cubic Na2Cd3Te4 (space group P-43m), at 0.5 GPa
functional: HSE06@PBE
calculated smallest direct gap: 1.709 eV

4H diamond (C) (space group P63/mmc)
functional: DFT-PBEsol
remark: without LO-TO splitting
top optical phonon: 1316 cm-1
measured: C (diamond, Fd-3m): highest zone-centre phonon 1332 cm⁻¹ (single crystal, T2g, Raman)

FePS4, 2D sheet, lattice parameters set to NiPS4 values
functional: DFT (LDA)
work function: 5.5 eV

TaNbCN (space group Pmm2), -1.2% biaxial strain in the (010) plane
functional: DFT-PBEsol
lowest optical phonon at the zone centre (negative if imaginary): 171.3 cm⁻¹

rhombohedral HfTaSi2 (space group R-3m)
functional: PET-OMat-S (machine-learned potential)
lowest optical phonon at the zone centre (negative if imaginary): 112.3 cm⁻¹

Cs2AgSbCl6 double perovskite
functional: DFT-PBEsol
mean electron mass: 0.35 m_e

hexagonal Mg3Ir (space group P6_3/mmc), biaxially strained by +1.5% in the (0001) plane
functional: DFT-PBEsol
density of states within about 0.2 eV of the Fermi level: 0.336 states/eV per atom
energy relative to the unstrained cell: 4.979 meV/atom
mean in-plane stress, positive in tension: 2.857 GPa

monoclinic ZrO2
functional: GW (G0W0 from PBEsol)
calculated smallest direct gap: 5.249 eV
measured: smallest direct gap 5.3 eV (monoclinic, electron energy loss spectroscopy)